Calculated properties

VZrTi₂N₄ (space group C2/m) by SevenNet-l3i5 (machine-learned potential) => atomic volume 10.1 Å³ per atom
TaW₃S₄Se₄ (space group P3m1) by PBE+D3(BJ) => atomic volume 18.9 Å³ per atom
ordered Sc₀.₅Al₀.₅N (space group R-3m), R-3m configuration, 12% heteroatomic pairs by r2SCAN meta-GGA => atomic volume 9.8 Å³ per atom
ordered CdS₀.₂Te₀.₈ (space group R3m), ε_[11-20] = +1.6%, uniaxial by DFT (PBEsol) => atomic volume 32.4 Å³ per atom
Be4TeO7 (space group F-43m), -0.5% biaxial strain in the (111) plane by DFT (PBEsol) => atomic volume 9.1 Å³ per atom [measured: unstrained Be4TeO7 (F-43m): volume 9.06 Å³/atom (diffraction)]
HfZr₅N₆ (space group C2/m) by DFT (PBEsol) => atomic volume 11.7 Å³ per atom
TiMo₃S₈ (space group P-6m2), (0001) biaxial strain, ε = -2% by r2SCAN+D3(BJ) => atomic volume 17.5 Å³ per atom
Li₂LaAl (space group Fm-3m) by MACE-MPA-0 (machine-learned potential) => atomic volume 21.0 Å³ per atom
Cd₃Se₂Te (space group P6₃mc) by bond-order (force field) => atomic volume 29.6 Å³ per atom
AlTa5C6 (space group P-3m1) by PET-OMat-S (machine-learned potential) => atomic volume 11.0 Å³ per atom
Ga₂BSb₃ (space group P3m1) by PBE+D3(BJ) => atomic volume 25.4 Å³ per atom
Sr₂NF (space group R-3m) by r2SCAN meta-GGA => atomic volume 18.9 Å³ per atom